Computed values

Task: estimate the SevenNet-0 (machine-learned potential) result for BaSi2 (barium disilicide) in P4332 ((001)-plane biaxial strain: -0.75%) (remark: without LO-TO splitting).
Answer: maximum zone-center phonon frequency (no LO-TO splitting) 264 cm⁻¹
As measured, BaSi2 (orthorhombic, Pnma) has a highest zone-centre phonon of 486 cm⁻¹ (film, Raman microscopy).

Task: estimate the PET-OMat-S (machine-learned potential) result for ordered Hf1.5Ti0.5Ir3 in Amm2 (remark: without LO-TO splitting).
Answer: maximum zone-center phonon frequency (no LO-TO splitting) 223 cm⁻¹